Cu2CrSe4 (space group P-42m) was studied in r2SCAN+rVV10, where its volume equals 22 Å³ per atom.
Within r²SCAN, a neutral Hf monovacancy (V_Hf) (site 1 of 4) in Hf4Nb2TiC7 (space group Imm2) (supercell of 28 atoms) is found to have a density of electronic states g(E) within roughly 0.4 eV on either side of the Fermi level of 0.228 states/eV per atom.
Within GGA-PBEsol, PdAu3Cu2In3 (space group P-62m) is found to have a bulk elastic modulus of 125 GPa.
Within GGA-PBEsol, the (001) surface of PtGeTe (space group P213) (6.3 Å film) is found to have a calculated band gap Eg of 0.0 eV.
Within SevenNet-l3i5 (machine-learned potential), Rh3Al4 (space group R-3m) is found to have an E_form of -1.0 eV/atom.
Within GGA-PBEsol, the (0 0 1) surface plane of TbNiAl2 (space group Cmcm) (10.3 Å thin film) is found to have a γ_surf of 1.8 J/m^2.
Within rSCAN, Cs2GeBr5I (space group I4mm) (remark: doubtful: it includes the strain energy of another functional's geometry) is found to have an E_form of -1.3 eV/atom.
Within LDA, RhCo4 (space group P-6m2) is found to have a density of electronic states g(E) within roughly 0.4 eV on either side of the Fermi level of 1.243 states/eV per atom, a spin polarisation near the Fermi level of -21.00 % and a max. atomic spin moment ms of 1.726 μB.
hcp Ba was studied in MS-PBEl, where its volume equals 68 Å³ per atom. Experiment gives Ba (Im-3m) a volume of 62.50 Å³/atom (5 K, diffraction).
Within HSE06, a neutral S monovacancy (V_S) in Al2S3 (space group R-3) (Al-rich environment, 70 atoms per supercell) (remark: doubtful: it includes the strain energy of another functional's geometry) is found to have an E_f of 2.1 eV.
The (0 1 0) surface plane of NiCu4Al2 (space group Cm) (3.6 Å thin film) was studied in r²SCAN, where its γ_surf equals 1.8 J/m^2.
The (0 0 1) surface plane of Sc2SiSe (space group Cmcm) (7.4 Å thin film) was studied in mBEEF (remark: doubtful: it includes the strain energy of another functional's geometry), where its γ_surf equals 1.2 J/m^2.
An ultrathin sheet of UB2O6 was studied in LDA+U, where its calculated largest eigenvalue gap in the neighborhood of the Fermi level equals 4.176 eV and its calculated occupied-unoccupied gap equals 4.176 eV.
The (0 1 0) surface plane of Lu2Si2O7 (space group P21/c) (10.6 Å thin film) was studied in r²SCAN, where its EA equals 2.4 eV.
The (0 0 1) surface plane of VTaO4 (space group P21/c) (5.0 Å thin film) was studied in HSE06, where its net magnetization equals 0.3 μB per atom.
The (1 0 0) surface plane of Ba2Au2Sn (space group Immm) (9.5 Å thin film) was studied in HSE06 (remark: doubtful), where its density of electronic states g(E) within roughly 0.2 eV on either side of the Fermi level equals 0.418 states/eV per atom.
A slab model of the (100) surface of HfMo2Ga2 (roughly 10 angstroms thick, using the ordered phase's crystallographic axes) was studied in BEEF-vdW, where its calculated band gap Eg equals 0.0 eV.
Within r²SCAN, the (1 0 0) surface plane of In8Sn3 (space group C2/m) (15.3 Å thin film) is found to have a calculated band gap Eg of 0.0 eV.
C substituting for B (C_B) (site 1 of 2) in Ta2CrB6 (space group P6/mmm) (substituted fraction x = 1/24) was studied in SevenNet-0 (machine-learned potential), where its substitution energy equals 1.9 eV.
A slab model of the (001) surface of Co2Ag2Cu (roughly 11 angstroms thick, using the ordered phase's crystallographic axes) was studied in HSE06, where its density of electronic states g(E) within roughly 0.2 eV on either side of the Fermi level equals 0.254 states/eV per atom, its spin polarisation near the Fermi level equals -17.71 % and its max. atomic spin moment ms equals 2.042 μB.
The (0 0 1) surface plane of Nb4GeSe8 (space group F-43m) (15.6 Å thin film) was studied in HSE06, where its vacuum work function equals 4.7 eV.
Within r2SCAN+rVV10, a neutral C-on-Si antisite (C_Si) (4-fold site) in Si5C3 (space group I-42m) (C-rich environment, 32 atoms per supercell) is found to have an E_f of -1.6 eV.
A neutral Cu vacancy (site 2 of 2) in Cu3SiTe4 (space group I-42m) (32-atom cell) was studied in r²SCAN, where its density of electronic states g(E) within roughly 0.4 eV on either side of the Fermi level equals 0.508 states/eV per atom.
Within GGA-PBEsol, the (1 0 0) surface plane of Zn2SiO4 (space group I-42m) (7.1 Å thin film) is found to have a valence band maximum below the vacuum level of 7.8 eV.